Simulation summary

Ni2MoWSi8 [C222] | MACE-MPA-0 (machine-learned potential) (remark: doubtful: it relaxed to a cell whose proportions differ from the given one's by over 8%; without LO-TO splitting) | top optical phonon: 336 cm-1
MoAsBr [R3m], at 0.5 GPa | DFT (LDA) (remark: without LO-TO splitting) | top optical phonon: 312 cm-1
Ge3Sn [P-3m1] | DFT (LDA) | volume: 25.5 Å³/atom
CdHgTe2 [P3m1], +1.5% biaxial strain in the (0001) plane, other dimensions held | DFT (LDA) (remark: without LO-TO splitting) | top optical phonon: 143 cm-1
CdAl intermetallic [R-3m] | RPBE | density of states within about 0.2 eV of the Fermi level: 0.352 states/eV per atom
platinum gallium antimonide (Pt2GaSb) [Pmn2_1] | DFT-PBE | density of states within about 0.2 eV of the Fermi level: 0.256 states/eV per atom
S [P3_121] | SevenNet-l3i5 (machine-learned potential) | elastic constant C11: 4.11 GPa | elastic constant C12: 1.60 GPa | elastic constant C13: 0.58 GPa | elastic constant C33: 50.09 GPa | elastic constant C44: -0.10 GPa
In5GaBi6 intermetallic [P-4m2], biaxial ε∥ = +0.75%, (100) plane | DFT-PBEsol | volume: 28.7 Å³/atom
zinc oxide (ZnO) [F-43m], +3% equibiaxial strain in (111), other strain components zero | DFT-PBEsol | hole mass (harmonic mean over directions): 0.314 m_e | energy relative to the unstrained cell: 20.15 meV/atom | mean in-plane stress, positive in tension: 8.864 GPa; vs measured: unstrained ZnO (wurtzite, P63mc): hole mass 0.59 m_e (single value)
PbSi2Ge3 [F222] | DFT-PBE | density: 5.273 g/cm³ | mean distance to the nearest neighbour: 2.502 Å
ruthenium cobalt nickel silicide (RuCo2Ni2Si10) [I4mm], biaxial ε∥ = -1.5%, (001) plane | SevenNet-0 (machine-learned potential) | energy relative to the unstrained cell: 1.029 meV/atom | mean in-plane stress, positive in tension: -0.902 GPa
europium tin nitride (EuSnN2) [P3m1], biaxial ε∥ = -0.8%, (0001) plane | DFT (r2SCAN) (remark: doubtful: the average over energy may be far from the value at the Fermi level itself, and can even change the other way) | density of states within about 0.2 eV of the Fermi level: 0.651 states/eV per atom
AlInO3 [R3c] | MACE-MPA-0 (machine-learned potential) | bulk modulus: 167 GPa
tetragonal WO3 [P4/nmm] | DFT-PBE | volume: 14.3 Å³/atom; vs measured: volume 13.83 Å³/atom (diffraction)
Ga3As2Bi [I-4m2], at the lattice parameters of Ga3P2Bi | PET-OMAD-S (machine-learned potential) | bulk modulus: 79 GPa
orthorhombic BaTiO3 | DFT-PBE | computed band gap: 2.11 eV; vs measured: BaTiO3 (P4mm): band gap 3.1 eV (bulk)